We ran PBEsol on titanium orthosilicate (Pmmm, #47) (-3% (001) biaxial strain) and found that its longest center-to-vertex distance in the Ti coordination polyhedron is 1.928 angstrom and its strain perpendicular to the (001) plane is 1.122 %. We ran PBEsol+SOC on PbMoF6 (P312, #149) (uniaxial strain ε = -3% along [0001]) and found that its net magnetization is 0.2 μB/atom. We ran PBEsol on Fe3Al4 (C2/m, #12) and found that its enthalpy of formation is -0.2 eV per atom. When C18H16O4S2 (P21/c) (at 4 GPa) is calculated with HLE16 (remark: doubtful), the reciprocal of the direction-averaged inverse hole effective mass is 3.273 mₑ. We ran HSE06 on PbCd4Se5 (Imm2, #44) (uniaxial strain ε = -3% along [001]) and found that its a is 4.422 angstrom, its unit-cell parameter b is 23.00 angstrom, its unit-cell parameter c is 6.052 angstrom, its mass density is 5.675 g/cm^3, its mean nearest-neighbor separation is 2.684 angstrom and its shortest Se–X distance (X in the first shell) is 2.651 angstrom. We ran TASK on half-Heusler ZrPdPb (F-43m, #216) and found that its reciprocal of the direction-averaged inverse hole effective mass is 0.405 mₑ. When Ga2Si2O7 (C2/m) (on the lattice of In2Si2O7) is calculated with HSE06, the calculated energy gap is 3.9 eV. When AgBiF4 (Pmn21, #31) is calculated with HSE06@PBE, the calculated smallest valence-to-conduction band gap at the same k-point is 4.104 eV. We ran SevenNet-0 (machine-learned potential) on CuNbO3 (C2/m, #12) (uniaxial strain ε = +4.5% along [100]) and found that its volume per atom is 15 A^3/atom. As measured, unstrained CuNbO3 (C2/m) has a volume of 13.54 Å³/atom (diffraction). When Sc4Ir2Mg (R-3m, #166) is calculated with r2SCAN, the enthalpy of formation is -0.7 eV per atom. We ran PET-OMat-S (machine-learned potential) on Ag3LaGa2O6 (C2/m) (-1% uniaxial strain along [100]) and found that its strain energy is 0.560 meV per atom and its uniaxial stress (tension positive) is -1.235 GPa. We ran AM05 on NaSr2Pb2B3N6 (Fmmm, #69) and found that its volume per atom is 15 A^3/atom.